Calculated properties

HSE06+D3(BJ) predicts that Ta2NbPtS8 (space group Pmm2) has a volume of 18 Å³ per atom.
r²SCAN predicts that Ga4PAsSb2 (space group R3m) (at 1.5 GPa) has a lowest optical phonon at the zone centre (negative if imaginary) of 41.05 cm⁻¹.
mBEEF predicts that rhombohedral Fr1 I2 Tl1 (space group R-3m, No. 166) has a volume of 54 Å³ per atom.
r²SCAN gives GaAl2P2Sb (space group I-4m2) (-3.6% uniaxial strain along [001]) an energy relative to the unstrained cell of 7.642 meV/atom and a uniaxial stress, positive in tension of -2.777 GPa.
GGA-PBEsol predicts that triclinic copper(II) metavanadate (space group P-1, No. 2) (uniaxial ε_[001] = +1%, ε⊥ = 0) has a largest spin moment on one atom of 0.564 μB, an energy relative to the unstrained cell of 0.440 meV/atom and a uniaxial stress, positive in tension of 1.115 GPa. Measurements on unstrained CuV2O6 (triclinic, P-1) find an ordered moment of 0.72 μB (for Cu, 0 K, powder neutron diffraction with NMR extrapolation).
HSE gives orthorhombic Ir1 O4 Pd1 (space group Cmmm, No. 65) (+2.25% biaxial strain in (001), no Poisson relaxation) (remark: without LO-TO splitting) a top optical phonon of 685 cm⁻¹.
r²SCAN predicts that Pb2SbBr (space group R-3m) has an energy of formation of -0.5 eV per atom.
HISS predicts that cubic Ag1 Pd4 Sr1 (space group F-43m, No. 216) has a density of states within about 0.4 eV of the Fermi level of 0.418 states/eV per atom.
rev-vdW-DF2 predicts that tetragonal In3 Ti4 W1 (space group P4/mmm, No. 123) (remark: doubtful: it includes the strain energy of another functional's geometry) has an energy of formation of -0.1 eV per atom.
r²SCAN predicts that orthorhombic Ag1 Au4 Sn3 (space group Pmm2, No. 25) has a volume of 22 Å³ per atom.
HSE gives ilmenite NiTiO3 (space group R-3) (+3% uniaxial strain along [1-100]) (remark: not the ground state) a largest spin moment on one atom of 1.741 μB, an energy relative to the unstrained cell of 6.994 meV/atom and a uniaxial stress, positive in tension of 7.430 GPa. As measured, unstrained NiTiO3 (ilmenite, R-3) has an ordered moment of 2.25 μB (for Ni).
GGA-PBEsol predicts that Mn2B2Si (space group Cmmm) (-2.4% biaxial strain in the (001) plane) (remark: without LO-TO splitting) has a top optical phonon of 1023 cm⁻¹.
LDA predicts that Cu2NiSiSe2Te2 (space group C2) has a volume of 22 Å³ per atom.
PET-OMat-S (machine-learned potential) gives tetragonal Ga3 P2 Sb1 (space group I-4m2, No. 119) (under biaxial strain of +2.4% in the (001) plane) an energy relative to the unstrained cell of 8.018 meV/atom and a mean in-plane stress, positive in tension of 2.263 GPa.
PET-OMat-S (machine-learned potential) gives tetragonal Al3 Nb1 Rh2 (space group P4/mmm, No. 123) (+2% biaxial strain in (001), no Poisson relaxation) a lowest optical phonon at the zone centre (negative if imaginary) of 98.14 cm⁻¹.
HSE predicts that L12 Ni3Co (under biaxial strain of +2.4% in the (001) plane) has a theoretical band gap of 0.0 eV.
r²SCAN predicts that tetragonal Al3 Ni1 Ru2 (space group P4/mmm, No. 123) has a density of states within about 0.4 eV of the Fermi level of 0.552 states/eV per atom.
r²SCAN predicts that CsAlS2 (space group C2/c) (remark: doubtful: two programs disagree under PBEsol) has a mean distance to the nearest neighbour of 2.614 Å and a mean distance from the Al site to its 4 nearest neighbours of 2.256 Å.
LDA predicts that Nb3Mo (space group Immm) (remark: without LO-TO splitting) has a top optical phonon of 250 cm⁻¹.
PET-OMat-S+D3(BJ) (machine-learned potential) predicts that rhombohedral ordered In0.75Ga0.25Se0.5S0.5 (space group R3m, No. 160) (under biaxial strain of +1% in the (0001) plane) has a lowest optical phonon at the zone centre (negative if imaginary) of 23.20 cm⁻¹.
vdW-DF3-opt2 predicts that trigonal Ge1 Si3 Sn2 (space group P3m1, No. 156) has a density of states within about 0.2 eV of the Fermi level of 0.033 states/eV per atom.
DSH predicts that monoclinic O4 Pd1 Te1 (space group C2/c, No. 15) has a theoretical band gap of 3.1 eV.
r²SCAN predicts that tetragonal Pd6 Sb1 Ta1 (space group P4/mmm, No. 123) has a resistivity at 300 K of 35 μΩ cm.
GW (G0W0 from r2SCAN) predicts that tetragonal Be1 Mg3 S4 (space group I-42m, No. 121) has a theoretical band gap of 5.2 eV.
r2SCAN+rVV10 predicts that orthorhombic Mn3 Ru1 Si4 Y2 (space group C222, No. 21) has a density of states within about 0.4 eV of the Fermi level of 0.482 states/eV per atom, a spin polarisation near the Fermi level of -10.04 %, a largest spin moment on one atom of 2.881 μB and an energy of mixing from YMn2Si2 and YRu2Si2 in the I4/mmm structure of -6.609 meV/atom.
r²SCAN predicts that orthorhombic SrCuO2 (-3% biaxial strain in (010), no Poisson relaxation) has a mean distance to the nearest neighbour of 2.031 Å, a shortest distance from O to its first shell of neighbours of 1.885 Å and a longest distance from O to its first shell of neighbours of 1.909 Å.
r²SCAN predicts that monoclinic Nb2 Ta1 (space group C2/m, No. 12) (uniaxial ε_[100] = +1.5%, ε⊥ = 0) has a lowest optical phonon at the zone centre (negative if imaginary) of 142.5 cm⁻¹.
r2SCAN+D3(BJ) predicts that trigonal ordered Ga0.5Al0.5Se0.5S0.5 (space group P3m1, No. 156) (under biaxial strain of -2% in the (0001) plane) has a strain normal to the (0001) plane of 1.269 %.
GGA-PBEsol gives cubic F3 Si1 (space group Fm-3m, No. 225) an energy of formation of -2.6 eV per atom.
PBEsol+DMFT gives rhombohedral As1 Ca2 Rh3 (space group R-3m, No. 166) (+1% biaxial strain in (0001), no Poisson relaxation) a largest lasting moment of a d shell in the paramagnet of 0.068 μB, a largest instantaneous moment of a d shell of 1.092 μB and a mass enhancement of the quasiparticles of 1.125.
HSE predicts that rhombohedral Cu1 Ni3 (space group R-3m, No. 166) has a density of states within about 0.4 eV of the Fermi level of 0.240 states/eV per atom, a spin polarisation near the Fermi level of -6.52 % and a largest spin moment on one atom of 1.070 μB.
LDA (VWN) predicts that monoclinic arsenic (space group C2/m, No. 12) has a density of states within about 0.4 eV of the Fermi level of 0.134 states/eV per atom.